DFT results

compound	symmetry	case	experiment	method	calculated direct band gap [eV]
NaAuC2N2	R-3, no. 148	at 10 GPa	-	HSE06	0.739
PbAl2ZrO6	R32	-	-	HSE06@PBE	4.241
MgZnAsCl	-	isolated sheet, +0.5% biaxial strain in its plane	-	HSE06	1.999
Ga4SbAs2P	P-42m, no. 111	-	-	GW (G₀W₀@PBE)	0.752
ZrSe2	-	sheet	-	LDA	1.002
Y3Si6N11	P4bm, no. 100	at 4.5 GPa	-	HSE06@PBE	4.514
ScAl3O6	R3, no. 146	+2.4% uniaxial strain along [0001]	-	HSE03	7.117
Ga2AlN3	P3m1, no. 156	+0.5% biaxial strain in the (0001) plane	Ga2AlN3 (alloy, P63mc): band gap 4.09 eV (film, photoluminescence peak)	PBE	2.162
Pb4SSe2Te	P3m1, no. 156	-	-	PBEsol	0.932
Bi3GaSe3Te3	-	sheet, on the lattice of Bi3SbSe3Te3	-	PBE	0.824
3C-SiC	F-43m	+0.5% biaxial strain in the (111) plane	unstrained SiC (3C, F-43m): smallest direct gap 6.0 eV (298 K)	GW (G₀W₀@PBE)	5.537
PbSnSSe	Pm, no. 6	-2% biaxial strain in the (001) plane	-	GW (G₀W₀@PBE)	0.938
B2 CsCl	-	-	band gap 8.3 eV (CsCl type, mostly low-temperature values)	PBE	5.258
Sn2OF2	C2/m, no. 12	-0.5% biaxial strain in the (001) plane	-	r2SCAN+rVV10	2.766
MgSiO3	R3c, no. 161	-	MgSiO3 (enstatite, Pbca): band gap 8.8 eV (300 K, normal-incidence specular reflectance)	GW (G₀W₀@PBEsol)	7.810
MgHf2O5	Cmcm, no. 63	-2.4% uniaxial strain along [010], other dimensions held	-	PBE0@PBE	7.520
InAlSb2	I-42d, no. 122	+3% biaxial strain in the (001) plane	-	HSE06	0.801
wurtzite BeSe	-	+3% biaxial strain in the (0001) plane, other dimensions held	unstrained BeSe (zincblende, F-43m): smallest direct gap 5.5 eV (direct gap at zone centre)	GW (G₀W₀@PBE)	4.926
AlBNP	P-6m2, no. 187	-1% biaxial strain in the (0001) plane	-	HSE06@PBE	0.758
Mg2STe	P3m1, no. 156	-	-	HSE06	2.376
Sb2Te3	-	isolated sheet	-	PBE+D3(BJ)	0.875
MgZnO2	R-3m, no. 166	-3% biaxial strain in the (0001) plane	MgZnO2 (alloy, P63mc): band gap 4.5 eV (film)	HSE06@PBE	5.053
Rh2O3	R-3c	+1.6% biaxial strain in the (0001) plane, other dimensions held	unstrained Rh2O3 (III, Pbca): band gap 1.2 eV	HSE06@PBE	2.038
CsGeI2Br	Pmmm	-	-	GW (G₀W₀@PBE)	2.448